PdAsP in Cc was studied in r2SCAN+rVV10, where its computed E_g^dir equals 0.88 eV. Within r2SCAN, La3B2N3 in P2/m is found to have a magnetic moment per atom of 0.00 μ_B/atom. Within DD-r2SCANH with spin-orbit coupling, Cs2SnI2Cl2 in Fmm2 is found to have a computed electronic band gap of 2.77 eV. Measurements on Cs2SnI2Cl2 (I4/mmm) find an optical gap of 2.62 eV. TeO2 in Pna21 was studied in r2SCAN+rVV10, where its crystal density equals 5.96 g cm⁻³, its E_compound − E_competing phases equals 14 meV atom⁻¹ and its crystal binding energy relative to isolated atoms equals 3.84 eV atom⁻¹. As measured, TeO2 (P41212) has a cohesive energy of 3.57 eV per atom (heats of formation). As measured, TeO2 (tetragonal 422, P41212) has a density of 5990 kg/m³. rucklidgeite (PbBi2Te4) in R-3m was studied in HSE06, where its computed E_g^dir equals 0.79 eV. wurtzite ZnSe was studied in a calculation of effective masses (r2SCAN on HSE06's structure, without spin-orbit coupling), where its m_h* along the lightest direction equals 0.89 m0, its m_h* along the heaviest direction equals 1.33 m0, its splitting between the top two valence bands at the VBM equals 0.00 eV, its minimum CB to CB+1 separation ΔE_min around the CBM equals 0.87 eV, its minimum VB1–VB2 splitting over states near the VBM equals 0.00 eV and its average effective mass of the heavier carrier (r2SCAN) equals 1.00 m0. In the lab, ZnSe (zincblende, F-43m) shows a hole mass of 0.6 m_e (300 K). NaSn2N3 in Cmc21 was studied in r2SCAN+rVV10, averaged at 300 K, where its avg. m_h* equals 2.12 m0. ScZrSi3 in Pmmn was studied in r2SCAN, where its spectral bandwidth of optical hyperbolicity equals 0.00 eV, its metric chroma (C*) equals 1, its CIE 1976 lightness (L*) equals 75, its color coordinate a* equals 0.00, its b* equals 1 and its lowest principal plasma energy equals 2.47 eV. Ba2PbHfO6 in R-3 was studied in HSE06, where its mean atomic volume equals 15.0 Å³/atom. TlCrS2 in R3m was studied in r2SCAN (remark: the magnetic order is undecided), where its magnetic moment per atom equals 0.75 μ_B/atom. When TlCrS2 (phase not stated) is measured, the saturation moment per atom is 0.497 μB (powder, 3 K). Within r2SCAN, fergusonite LaNbO4 is found to have a highest Γ-point phonon frequency without LO–TO splitting of 803 cm⁻¹, a phonon frequency ω of the strongest Raman-active mode with 120 < ω < 400 cm⁻¹ of 321 cm⁻¹, a differential Raman cross-section per unit volume of the most intense peak between 120 and 400 cm⁻¹ of 260.0 10⁻⁹ per cm and steradian, a combined scattering efficiency of all Raman peaks from 120 to 400 cm⁻¹ (longitudinal optical phonons omitted) of 705.2 10⁻⁹ per cm and steradian and an area of the most intense Raman band in the 120–400 cm⁻¹ range as a percentage of the full-spectrum area of 19 %. When LaNbO4 (C2/c) is measured, the highest zone-centre phonon is 803 cm⁻¹ (at room temperature, by Raman spectroscopy, on a polycrystal). NaTl4 in C2/m was studied in r2SCAN, where its crystal density equals 9.55 g cm⁻³, its crystal binding energy relative to isolated atoms equals 1.95 eV atom⁻¹ and its electronic DOS g(E_F) equals 0.441 per eV per atom.